DFT results

We ran PBE+D3 on Ba₂Ag₂PAs (P-6m2) and found that its min. optical phonon freq. at Γ (imag. as negative) is 64.09 cm-1.
When Pt₅Te₄ (P2₁/c) is calculated with PET-OMAD-S (machine-learned potential) (remark: without LO-TO splitting), the highest-frequency Γ mode without LO–TO splitting is 212 cm-1.
When Hf4CN3 (R-3m) is calculated with DFT-PBE (remark: doubtful: it includes the strain energy of another functional's geometry), the relative energy E_rel vs. the C2/m (form 1) polymorph is 12.89 meV atom⁻¹.
We ran DFT (LDA) on Ag₃Cu₃Sn₂ (Pmm2) and found that its cell volume per atom is 15.6 Å³ per atom.
We ran DFT-r2SCAN on TaNbP2 (Imm2) (+2.4% biaxial strain in the (010) plane, other dimensions held) (remark: without LO-TO splitting) and found that its highest-frequency Γ mode without LO–TO splitting is 378 cm-1.
When NiAs₂Se₆ (P-31m) is calculated with DFT-PBE, the cell volume per atom is 22.0 Å³ per atom.
When GeBi2Ga2Te7 (P3m1) is calculated with rev-vdW-DF2, the cell volume per atom is 29.9 Å³ per atom.
When Co3Pd (P-6m2) is calculated with DFT-PBE, the unit cell dimension a is 2.607 angstrom, the c-axis length is 8.269 angstrom, the density is 9.660 g/cc and the mean nearest-neighbour distance is 2.493 angstrom.
We ran DFT-PBEsol on BiAsSe₂Te (R3m) (same cell size and shape as BiSbSe₂Te) and found that its calculated energy band gap is 0.28 eV.
When ordered GeSe₀.₅Te₀.₅ (R-3m) is calculated with DFT-PBE, the cell volume per atom is 24.9 Å³ per atom.
We ran WC on Li₂PbNP (P4/mmm) (same cell size and shape as Li₂PbNAs) and found that its DOS within ~0.2 eV of E_F is 0.589 states/eV per atom.
When Na₂MnCoAs₂ (P-4m2) (biaxial ε_∥ = -1.6%, (110) plane) is calculated with DFT-PBEsol (remark: doubtful), the out-of-plane strain normal to (110) is 0.638 %.
We ran DFT-r2SCAN on TaSi₄C₅ (P3m1) (biaxial ε_∥ = +1.5%, (0001) plane) and found that its unit cell dimension a is 3.185 angstrom, its c-axis length is 13.00 angstrom, its density is 5.137 g/cc, its mean nearest-neighbour distance is 1.923 angstrom, its d_min(Ta–first shell) is 2.040 angstrom and its longest Ta–X distance (X = first-shell neighbor) is 2.156 angstrom.
When Sc₂Pd₂Pb (P4/mbm) is calculated with PET-OMat-S (machine-learned potential), the B_0 is 93 GPa.
As measured, InSb (F-43m) has a volume of 33.98 Å³/atom (diffraction). We ran SCAN on wurtzite indium(III) antimonide (P6₃mc) and found that its cell volume per atom is 34.6 Å³ per atom.
We ran DFT-PBEsol on nickel monosilicide (NiSi) (Pnma) (same cell size and shape as PtSi) and found that its mean nearest-neighbour distance is 2.385 angstrom and its average distance from the Ni site to its 10 nearest neighbors is 2.666 angstrom.
When ordered W₀.₅Mo₀.₅S₂ (P-6m2) (+1% [11-20] uniaxial strain) is calculated with PBE+D3(BJ), the average lateral strain is -0.176 %.
When a 2D sheet of ordered AlSe₀.₅S₀.₅ is calculated with DFT-PBEsol, the min. optical phonon freq. at Γ (imag. as negative) is 69.39 cm-1.
We ran DFT-PBEsol on MnFePtCo₅ (Pmmm) (-1.2% [001] uniaxial strain) and found that its unit cell dimension a is 3.547 angstrom, its lattice parameter b is 5.065 angstrom, its c-axis length is 5.006 angstrom, its density is 11.09 g/cc, its mean nearest-neighbour distance is 2.455 angstrom and its d_min(Co–first shell) is 2.415 angstrom.
When Sn₂Ge₂TeO (P4mm) is calculated with DFT-PBE, the DOS within ~0.2 eV of E_F is 0.558 states/eV per atom.
We ran DFT-HSE06 on AlCu2InO4 (P-3m1) and found that its calculated smallest direct gap is 3.353 eV.
We ran DFT-PBEsol on BaCaSn₂O₆ (P4/mmm) and found that its density is 6.253 g/cc, its mean nearest-neighbour distance is 2.194 angstrom, its unit cell dimension a is 4.080 angstrom, its c-axis length is 8.150 angstrom and its average distance from the Ca site to its 12 nearest neighbors is 2.840 angstrom.
When MnCoNi₆ (P4/mmm) ((001) biaxial strain, ε_∥ = +1.6%, ε_⊥ = 0) is calculated with DFT-PBE, the DOS within ~0.2 eV of E_F is 1.150 states/eV per atom, the spin polarisation of the electronic states near the Fermi level is -63.93 % and the highest spin moment of any atom is 3.249 μ_B.
We ran DFT-HSE06 on monoclinic WO2 (P21/c) (on the lattice of HfO2) (remark: doubtful: the step to a band edge, which was taken from another method's bands, may not hold here) and found that its calculated energy band gap is 0.00 eV.